First-principles data

Compound, Space group, Case, expt., Functional, Remark, Result
ZrSi5N8, Pm, -, -, PBE, -, hole conductivity effective mass (directional harmonic mean) 1.230 m₀
Si₅C₄Ge, "Cm, No. 8", -, -, LDA, -, calculated energy gap 0.00 eV
KLi₂AuO₂, "Ama2, No. 40", -, -, r2SCAN, doubtful: it includes the strain energy of another functional's geometry, E_f -1.20 eV per atom
Sc₂GaAlO₆, "Cm, No. 8", -, -, SevenNet-0 (machine-learned potential), -, E_f -2.91 eV per atom
Hf₃SnS₈, "P3̄m1, No. 164", +1% (0001) biaxial strain, -, PBE0@PBE, -, calculated smallest valence-to-conduction band gap at the same k-point 3.317 eV
PdNi₃Pt₂Si₂, "Pm, No. 6", -, -, PBEsol, -, average first-shell bond length around the Pt site 2.586 Å
BSbGaAl₂As₅, "R3m, No. 160", -, -, PBE, doubtful: it includes the strain energy of another functional's geometry, E_f -0.01 eV per atom
AlB2N3, C2/m, at 1.5 GPa, -, r2SCAN+rVV10, -, calculated smallest valence-to-conduction band gap at the same k-point 3.523 eV
Hf₂Nb₃C₂N₃, "C2/m, No. 12", -, -, PBE, -, density of states within about 0.2 eV of the Fermi energy 0.364 states/eV per atom
Ag2YTe2F, Cmmm, -, -, PBE, doubtful: it includes the strain energy of another functional's geometry, E_f -1.15 eV per atom
EuGaAl3, I-4m2, +2% biaxial strain in the (001) plane, -, LAK, -, highest spin magnetic moment among all atomic sites 6.411 Bohr magnetons
Li₄PCl, "R3̄m, No. 166", -3% (0001) biaxial strain, -, PBEsol, doubtful, static dielectric constant ε_0 15.6
HfPtS₄, "P2/m, No. 10", +3% axial strain in the [100] direction, -, HSE06@PBE, -, calculated energy gap 1.34 eV
SrPbHf₂O₆, "P4/mmm, No. 123", -, -, MACE-MPA-0 (machine-learned potential), -, B_0 168 GPa
GaSBr, "Pmmn, No. 59", -3.6% axial strain in the [010] direction, -, GW (G₀W₀@PBE), -, calculated smallest valence-to-conduction band gap at the same k-point 2.241 eV
TaSTe, "F4̄3m, No. 216", same cell size and shape as ReSTe, -, HSE06, -, calculated energy gap 0.00 eV
ideal beta-cristobalite SiO₂, -, +3.6% axial strain in the [001] direction, -, r2SCAN, doubtful, hole conductivity effective mass (directional harmonic mean) 1.380 m₀
Ga2AlN3, P63mc, -, -, PBEsol, -, average volume per atom 11.1 A^3/atom
NbS₂Cl₂, "C2/m, No. 12", -1.2% axial strain in the [001] direction, -, PBE+D3(BJ), doubtful, hole conductivity effective mass (directional harmonic mean) 2.140 m₀
Mg₂SnSiN₄, "I4̄, No. 82", -0.8% axial strain in the [001] direction, -, PBE, -, a-axis length 4.757 Å; lattice constant c 8.817 Å; mass density 4.185 g/cm3; mean nearest-neighbor separation 1.897 Å; shortest Mg–X distance (X in the first shell) 2.089 Å; d_max from Mg to its first coordination shell 2.135 Å
Ti₂SiGe, "Pmmm, No. 47", +1.5% (001) biaxial strain, -, PBEsol, doubtful, strain energy 4.529 meV/atom
HfSi₂, "Fddd, No. 70", -, -, PBE, -, minimum optical phonon frequency ω_min at the Γ point (imaginary modes negative) 124.6 1/cm
B2 AlPt, -, -, -, PBE, -, average volume per atom 14.7 A^3/atom
rocksalt NaBr, "Fm3̄m, No. 225", -, "volume = 26.65 Å³/atom (305 K, diffraction)", LAK, -, average volume per atom 25.3 A^3/atom
HfV₃O₈, "C2/m, No. 12", -, -, PBEsol, -, avg. NN distance at the V site (6 neighbors) 1.926 Å
Ge2ZrNbO6, Pmm2, at 3 GPa, -, PBEsol, -, a-axis length 3.940 Å; b 7.916 Å; lattice constant c 4.198 Å; mass density 5.395 g/cm3; mean nearest-neighbor separation 1.982 Å; avg. NN distance at the Nb site (5 neighbors) 1.970 Å
B2 MgAu, Pm-3m, at 5 GPa, -, AM05, -, calculated energy gap 0.00 eV
TiTa, "Cmmm, No. 65", -0.8% axial strain in the [100] direction, -, revPBE, -, total DOS at the Fermi energy 1.848 states/eV per atom; average v_F 3.463 10⁵ m/s; strain energy 0.223 meV/atom; uniaxial stress (tension positive) -0.568 GPa
InGa₃Al₄N₈, "Pm, No. 6", -, -, LDA, doubtful: it includes the strain energy of another functional's geometry, E_f -1.10 eV per atom
rocksalt CaSe, -, -, -, r2SCAN+D3(BJ), -, average volume per atom 25.7 A^3/atom
ZnSiN₂, "P3m1, No. 156", -, -, CHGNet 0.3.0 (machine-learned potential), -, "c44 49.60 GPa; Poisson's ratio (Hill) 0.356; longitudinal sound speed in the polycrystalline material 6.807 km s⁻¹; speed of sound (shear waves, polycrystal) 3.221 km s⁻¹; Debye characteristic temperature from elastic data 488.2 K"
L10 NiFe, "P4/mmm, No. 123", -, -, PBEsol, -, minimum optical phonon frequency ω_min at the Γ point (imaginary modes negative) 211.9 1/cm